Calculated properties

| crystal | space group | case | functional | remark | result | expt. |
|---|---|---|---|---|---|---|
| RuCoSi4 | R-3m | at 16 gigapascals | DFT (LDA) | - | near-Fermi-level density of states (DOS, window half-width ≈ 0.4 eV) 0.357 states/eV per atom | - |
| KNbO3 | P4mm | - | SevenNet-l3i5+D3(BJ) (machine-learned potential) | - | atomic volume 13.3 Å³ per atom | volume 12.98 Å³/atom (diffraction) |
| ScBiMn2O6 | R3 | - | DFT-PBEsol | - | D_calc 6.727 g/cm^3; mean nearest-neighbor separation 2.021 angstrom; a 5.333 angstrom; lattice constant c 13.82 angstrom; Mn-site bond length averaged over the 6 nearest neighbours 2.008 angstrom | - |
| BaPbTi2O6 | I4mm | - | DFT-PBEsol | - | atomic volume 12.6 Å³ per atom | - |
| h-BN | P63/mmc | -2.25% biaxial strain in the (0001) plane | rev-vdW-DF2 | - | atomic volume 8.5 Å³ per atom | unstrained BN (P63/mmc): volume 9.04 Å³/atom (diffraction) |
| Sr2NbAuO6 | Fm-3m | - | LDA (VWN) | - | near-Fermi-level density of states (DOS, window half-width ≈ 0.2 eV) 0.273 states/eV per atom | - |
| Hg3S2Se | P3m1 | - | mBJ | doubtful: the gap is so narrow that the bands may be inverted | conduction-band effective mass 0.04 mₑ | - |
| Cd3HgS4 | P-43m | - | PET-OMAD-S (machine-learned potential) | - | longitudinal acoustic velocity (polycrystalline average) 3.835 km/s; transverse elastic wave velocity in the polycrystal 1.724 km/s; Debye temperature from elastic wave velocities 198.4 K | - |
| TaNbAsP | Imm2 | - | DFT (r2SCAN) | - | longest center-to-vertex distance in the Nb coordination polyhedron 2.618 angstrom | - |
| GeSi2 | Cm | +2% strain applied along the [010] axis | HSE06@PBE | - | computed bandgap 0.84 eV | - |
| Ga6P4AsSb | Cm | - | GFN1-xTB (tight binding) | - | atomic volume 23.7 Å³ per atom | - |
| Al3AsSb2 | P3m1 | +3% strain applied along the [11-20] axis | DFT-PBE | - | atomic volume 28.4 Å³ per atom | - |
| cubic BaTiO3 | Pm-3m | +3% biaxial strain in the (110) plane | DFT-PBE | - | computed lowest direct band-gap energy E_dir 1.647 eV | unstrained BaTiO3 (Pm-3m): band gap 3.41 eV (thermal gap from high-temperature equilibrium conductivity (above 600 C), conductivity minimum vs PO2) |
| 1T-niobium(IV) telluride | P-3m1 | - | optB86b-vdW | - | lowest ω_opt(Γ) (< 0 if imaginary) 108.5 1/cm | - |
| Mo4SSe5Te2 | P3m1 | P3m1-type order, 15% pairs of dissimilar atoms | PBE+D3(BJ) | - | atomic volume 20.4 Å³ per atom | - |
| L10 CoPt | P4/mmm | at 1.5 GPa | DFT-PBEsol | - | net spin moment 1.10 μB/atom | CoPt (P4/mmm) at ambient pressure: net moment 1.2 μB/atom |
| NbMoCN | C2 | -1% biaxial strain in the (001) plane | DFT-PBEsol | - | near-Fermi-level density of states (DOS, window half-width ≈ 0.2 eV) 0.169 states/eV per atom; strain energy Es 4.963 meV atom⁻¹; average in-plane normal stress (+ tensile, − compressive) -7.606 GPa | - |
| Li3La | P4/mmm | - | PET-OMat-S (machine-learned potential) | without LO-TO splitting | highest optical phonon frequency at Γ 312 1/cm | - |
| galena (lead monosulfide) | - | initial structure: R3m | PET-MAD-S 1.6 (machine-learned potential) | - | bulk modulus K 57 GPa | bulk modulus 62.8 GPa (rocksalt (B1)) |
| Ga2AlP2As | P3m1 | - | DFT-PBEsol | - | hole effective mass mh* harmonically averaged over directions 0.178 mₑ | - |
| WTi3O8 | P2/m | - | DFT-PBEsol | - | bulk modulus K 238 GPa | - |
| HfNbAlC | P-3m1 | +3% strain applied along the [0001] axis | DFT-PBEsol | - | near-Fermi-level density of states (DOS, window half-width ≈ 0.2 eV) 0.345 states/eV per atom; strain energy Es 9.711 meV atom⁻¹; axial stress under uniaxial loading (tensile positive) 6.870 GPa | - |
| moly disulfide (MoS2) | - | isolated sheet | PET-MAD-S 1.6+D3(BJ) (machine-learned potential) | without LO-TO splitting | highest optical phonon frequency at Γ 438 1/cm | - |
| BiSbI6 | - | sheet, +0.8% biaxial strain in its plane | hybrid DFT (HSE06) | - | computed bandgap 2.91 eV | - |